Simulation summary

Calculations on Hf2ZrPt3Zn3 in Amm2 with r²SCAN yield an atomic volume of 17 Å^3/atom. With SG4, we obtain for Ga6AlAsSb6 in Imm2 ([100] axis strained uniaxially by +1%) an atomic volume of 28 Å^3/atom. Calculations on ordered HgSe0.25Te0.75 in P-4m2 with LDA yield an atomic volume of 32 Å^3/atom. With r²SCAN+D4, we obtain for In2Al3As2Sb3 in R3m an atomic volume of 29 Å^3/atom. With BEEF-vdW, we obtain for MoAgNi2 in I-4m2 an atomic volume of 14 Å^3/atom. With GFN1-xTB (tight binding), we obtain for TaPt8 in I4/mmm ([100] axis strained uniaxially by +1.6%) an atomic volume of 17 Å^3/atom. Calculations on CoPtF6 in R-3 (pressure: 3 GPa) with r²SCAN+rVV10 yield an atomic volume of 11 Å^3/atom. In experiments on CoPtF6 (R-3) at ambient pressure, the volume is 12.46 Å³/atom (diffraction). Calculations on MgZn5S3Te3 in P3m1 with vdW-DF3-opt1 yield an atomic volume of 24 Å^3/atom. With LDA, we obtain for BaTaNbO6 in Cm ([001] axis strained uniaxially by -0.75%) an atomic volume of 15 Å^3/atom. Calculations on anatase titanium dioxide in I4_1/amd with optB88-vdW yield an atomic volume of 12 Å^3/atom. When it is measured, the volume is 11.36 Å³/atom (diffraction). Calculations on Ga5P3Sb2 in R3m (+3% biaxial strain in the (11-20) plane) with PET-OMat-S (machine-learned potential) yield an atomic volume of 25 Å^3/atom. Calculations on BaAgBiSeS2 in Pm with HISS yield an atomic volume of 27 Å^3/atom. Calculations on MoTiSiC3 in P3m1 with HSE06 yield an atomic volume of 12 Å^3/atom. With rVV10, we obtain for ordered YSc0.5In0.5N2 in Cmmm ([010] axis strained uniaxially by -3%) an atomic volume of 14 Å^3/atom. With r²SCAN, we obtain for LiLaO2 in R-3m an atomic volume of 18 Å^3/atom. Calculations on MgAgZn2 in Cmmm with MACE-MPA-0 (machine-learned potential) yield an atomic volume of 17 Å^3/atom.